{"formula": "rock-salt lithium chloride", "xc": "DFT-PBEsol", "mean atomic volume [Å³/atom]": 16.2, "measured": "volume = 17.00 Å³/atom (diffraction)"}
{"formula": "zinc-blende boron nitride", "case": "uniaxial strain ∥ [001]: +1.2%", "xc": "PET-OMat-S (machine-learned potential)", "mean atomic volume [Å³/atom]": 6.0, "measured": "unstrained BN (F-43m): volume = 5.91 Å³/atom (diffraction)"}
{"formula": "Br3 Cl1 K4", "sg": "Pm3̄m, #221", "xc": "PET-OMAD-S (machine-learned potential)", "mean atomic volume [Å³/atom]": 34.0}
{"formula": "B1 calcium sulfide", "case": "biaxially strained by -1.5% in the (001) plane", "xc": "DFT-PBEsol", "mean atomic volume [Å³/atom]": 21.8, "measured": "unstrained CaS (Fm-3m): volume = 23.03 Å³/atom (diffraction)"}